DFT results

When Mg2AsP7 (space group No. 1) (-1% (001) biaxial strain) is calculated with PET-MAD-S 1.6 (machine-learned potential) (remark: without LO-TO splitting), the highest phonon wavenumber at q = 0 (without LO–TO splitting) is 459 cm⁻¹.

When unstrained ZnS (F-43m) is measured, the highest zone-centre phonon is 278 cm⁻¹ (at 16 K, by Raman scattering). We ran GGA-PBEsol on ZnS (space group P3m1) (-1.5% biaxial strain in the (10-10) plane) (remark: without LO-TO splitting) and found that its highest phonon wavenumber at q = 0 (without LO–TO splitting) is 347 cm⁻¹.

We ran GGA-PBEsol on CGe2Si5 (space group No. 156) (+0.75% shear deformation between [11-20] and [1-100]) (remark: without LO-TO splitting) and found that its highest phonon wavenumber at q = 0 (without LO–TO splitting) is 627 cm⁻¹.

We ran HSE06 hybrid DFT on ZrAl3-type Pd3In (remark: without LO-TO splitting) and found that its highest phonon wavenumber at q = 0 (without LO–TO splitting) is 201 cm⁻¹.

We ran PET-OMat-S (machine-learned potential) on VPtGe (space group No. 11) (+4.5% biaxial strain in (100), no Poisson relaxation) (remark: without LO-TO splitting) and found that its highest phonon wavenumber at q = 0 (without LO–TO splitting) is 242 cm⁻¹.

When RbKScF5 (space group Pmmm) (on the lattice of RbKAlF5) is calculated with r2SCAN meta-GGA (remark: without LO-TO splitting), the highest phonon wavenumber at q = 0 (without LO–TO splitting) is 856 cm⁻¹.

When MgZrCu4 (space group No. 216) is calculated with HSE06 hybrid DFT (remark: without LO-TO splitting), the highest phonon wavenumber at q = 0 (without LO–TO splitting) is 292 cm⁻¹.

We ran HSE06 hybrid DFT on BaSr2Mg (space group No. 123) (remark: without LO-TO splitting) and found that its highest phonon wavenumber at q = 0 (without LO–TO splitting) is 155 cm⁻¹.

We ran AM05 on NaRbKAs (space group No. 216) (remark: without LO-TO splitting) and found that its highest phonon wavenumber at q = 0 (without LO–TO splitting) is 125 cm⁻¹.

When HgAsOSe (space group No. 5) is calculated with r2SCAN meta-GGA (remark: doubtful: it relaxed to a cell whose proportions differ from the given one's by over 8%; without LO-TO splitting), the highest phonon wavenumber at q = 0 (without LO–TO splitting) is 673 cm⁻¹.

Experiment gives SnO2 (P42/mnm) a highest zone-centre phonon of 781 cm⁻¹ (Raman). We ran MACE-MPA-0 (machine-learned potential) on cassiterite (SnO2) (remark: without LO-TO splitting) and found that its highest phonon wavenumber at q = 0 (without LO–TO splitting) is 706 cm⁻¹.

We ran GGA-PBEsol on NbRuRhPt (space group Pmmm) (remark: without LO-TO splitting) and found that its highest phonon wavenumber at q = 0 (without LO–TO splitting) is 212 cm⁻¹.